DD-RSH-CAM gives Sb substituting for Se in MgBeSe2 in I-42d (1 in 16) a calculated widest DOS gap near the Fermi level E_F of 1.480 eV, a calculated ε(lowest unoccupied) − ε(highest occupied) of 1.210 eV, a net spin magnetic moment per cell of 1 μ_B and a maximum spin magnetic moment on a single atom of 0.489 μ_B. When undoped Ga2O3 (C2/m) is measured, the band gap is 4.9 eV (direct). HISS gives a Ni dopant on a Ga site (NiGa) (6-fold site) in β-Ga2O3 (8.33% Ni substitution) (remark: doubtful) a calculated widest DOS gap near the Fermi level E_F of 3.318 eV. r²SCAN gives SnGe3Te4 in R3m, No. 160 a calculated widest DOS gap near the Fermi level E_F of 0.207 eV and a calculated ε(lowest unoccupied) − ε(highest occupied) of 0.207 eV. DD-RSH-CAM predicts that Cd4Zn2Se5Te in Cm, No. 8 has a calculated widest DOS gap near the Fermi level E_F of 1.819 eV and a calculated ε(lowest unoccupied) − ε(highest occupied) of 1.819 eV. HSE predicts that a Cl dopant on a Se site (ClSe) in KBiSeTe in R3m, No. 160 (1 out of 7) has a calculated widest DOS gap near the Fermi level E_F of 1.525 eV and a calculated ε(lowest unoccupied) − ε(highest occupied) of 0.000 eV. r²SCAN gives PbVAsO6 in P312 a calculated widest DOS gap near the Fermi level E_F of 0.591 eV and a calculated ε(lowest unoccupied) − ε(highest occupied) of 0.591 eV. When RbCl (rock salt, Fm-3m) is measured, the band gap is 8.5 eV (mostly low-temperature values). ωB97X gives RbCl (rubidium chloride) in R3m, No. 160 a calculated widest DOS gap near the Fermi level E_F of 10.43 eV and a calculated ε(lowest unoccupied) − ε(highest occupied) of 10.43 eV. HSE predicts that Ca2NbN3 (calcium niobium nitride) in Cmc21, No. 36 has a calculated widest DOS gap near the Fermi level E_F of 3.880 eV and a calculated ε(lowest unoccupied) − ε(highest occupied) of 3.880 eV. AM05 predicts that a Lu dopant on an Y site (LuY) in Y2ScAlO6 (yttrium scandium aluminum oxide) in P21/c, No. 14 (1 out of 8) has a calculated widest DOS gap near the Fermi level E_F of 4.520 eV and a calculated ε(lowest unoccupied) − ε(highest occupied) of 4.520 eV. DD-RSH-CAM predicts that an I dopant on a Se site (ISe) (site 5 of 5) in Zr2Sn3S5Se5 in P3m1, No. 156 (1 out of 15) (remark: doubtful: the moment doesn't fit the electron count, so bands are partly filled on this k-mesh) has a calculated widest DOS gap near the Fermi level E_F of 1.012 eV, a calculated ε(lowest unoccupied) − ε(highest occupied) of 0.000 eV, a net spin magnetic moment per cell of 0.500 μ_B and a maximum spin magnetic moment on a single atom of 0.105 μ_B. As measured, undoped LiNbO3 (R3c) has a band gap of 4.0 eV (approximate). MS-B86bl gives a Si dopant on a Li site (SiLi) in ferroelectric LiNbO3 in R3c, No. 161 (25% Si substitution) a calculated widest DOS gap near the Fermi level E_F of 3.097 eV and a calculated ε(lowest unoccupied) − ε(highest occupied) of 0.135 eV. Measurements on GeS (Pnma) find a band gap of 1.8 eV (orthorhombic). DD-RSH-CAM predicts that orthorhombic GeS in Pnma has a calculated widest DOS gap near the Fermi level E_F of 1.839 eV and a calculated ε(lowest unoccupied) − ε(highest occupied) of 1.839 eV. HSE gives an As dopant on a Cu site (AsCu) in delafossite LaCuO2 in R-3m, No. 166 (1 out of 8) (remark: doubtful) a calculated widest DOS gap near the Fermi level E_F of 1.553 eV. HISS predicts that a neutral P vacancy in MnVP2O8F2 in P-1 (28-atom cell) (remark: doubtful) has a calculated widest DOS gap near the Fermi level E_F of 1.585 eV, a calculated ε(lowest unoccupied) − ε(highest occupied) of 1.585 eV, a net spin magnetic moment per cell of 3 μ_B and a maximum spin magnetic moment on a single atom of 2.537 μ_B. rVV10 predicts that a Tl dopant on a Sn site (TlSn) (site 1 of 3) in Sn5O6 (tin oxide) in P21/c, No. 14 (5% Tl substitution) has a calculated widest DOS gap near the Fermi level E_F of 1.466 eV and a calculated ε(lowest unoccupied) − ε(highest occupied) of 0.000 eV. Experiment gives undoped YInO3 (P63cm) a band gap of 3.8 eV (powder, diffuse reflectance edge). GGA-PBEsol gives a Fe dopant on an In site (FeIn) in h-YInO3 (1 out of 6) (remark: doubtful) a calculated widest DOS gap near the Fermi level E_F of 1.038 eV. r2SCAN+D3(BJ) predicts that the neutral I self-interstitial (I_i) in CsCu2Cl2I in P21/m, No. 11 (cell size N_atoms = 24) has a calculated widest DOS gap near the Fermi level E_F of 1.552 eV and a calculated ε(lowest unoccupied) − ε(highest occupied) of 0.140 eV. HSE gives Cd substituting for Hg in HgZn3S4 in P-43m (1 in 4) a calculated widest DOS gap near the Fermi level E_F of 2.474 eV and a calculated ε(lowest unoccupied) − ε(highest occupied) of 2.474 eV. HSE06+D3(BJ) predicts that a neutral Au-site vacancy (VAu) (site 1 of 2) in AuAsS4 in P-1, No. 2 (cell size N_atoms = 36) (remark: doubtful) has a calculated widest DOS gap near the Fermi level E_F of 1.318 eV. r²SCAN predicts that HfSnS2Se2 in C2, No. 5 has a calculated widest DOS gap near the Fermi level E_F of 0.301 eV and a calculated ε(lowest unoccupied) − ε(highest occupied) of 0.301 eV. Measurements on undoped LaVO4 (monoclinic monazite, P21/c) find a band gap of 3.5 eV (powder). DD-r2SCANH predicts that an Ir dopant on a vanadium site (Ir_V) in t-LaVO4 (1 out of 6) (remark: doubtful) has a calculated widest DOS gap near the Fermi level E_F of 2.801 eV. HSE12 predicts that thortveitite-type Y2Si2O7 has a calculated widest DOS gap near the Fermi level E_F of 7.144 eV and a calculated ε(lowest unoccupied) − ε(highest occupied) of 7.144 eV. Experimentally, undoped SrTiO3 (perovskite, I4/mcm) has a band gap of 3.26 eV (single crystal, 3 K, optical absorption). DD-RSH-CAM predicts that a Ba dopant on a Sr site (BaSr) in antiferrodistortive SrTiO3 (1 out of 8) has a calculated widest DOS gap near the Fermi level E_F of 4.153 eV and a calculated ε(lowest unoccupied) − ε(highest occupied) of 4.153 eV. HSE predicts that Cl substituting for Br (2-fold site) in KBr3 in R-3m (1 in 24) has a calculated widest DOS gap near the Fermi level E_F of 3.201 eV and a calculated ε(lowest unoccupied) − ε(highest occupied) of 3.201 eV.